Computed values

Calculations on B3NP2 (Imm2) (ε_[001] = +1.2%, uniaxial) with DFT-PBEsol yield a calculated minimum direct band gap of 0.915 eV.

In the lab, YZnAsO (P4/nmm) shows a band gap of 1.9 eV (optical). With PBEsol+U, we obtain for YZnAsO (R-3m) a calculated minimum direct band gap of 0.754 eV.

Calculations on Cs2PoBrCl5 (I4mm) ((100) biaxial strain, ε = +1%) with DFT-HSE06 yield a calculated minimum direct band gap of 4.158 eV.

With PBEsol+D3(BJ), we obtain for RbSbO2 (C2/c) a calculated minimum direct band gap of 2.171 eV.

With DFT-r2SCAN, we obtain for Ag2GaAlSe4 (I-42m) a calculated minimum direct band gap of 0.782 eV.

Calculations on PMCA Cu2ZnSnS4 ((001) biaxial strain, ε = -3.6%) with HSEsol yield a calculated minimum direct band gap of 1.246 eV, a strain energy of 16.01 meV per atom and a mean biaxial stress (tension positive) of -3.746 GPa.

When SnO2 (P42/mnm) is measured, the band gap is 3.6 eV (n-type). With N12-SX, we obtain for SnO2 (P2_1) a calculated minimum direct band gap of 3.811 eV.

With optB88-vdW, we obtain for CsKIn2O2 (Cm) a calculated minimum direct band gap of 1.405 eV.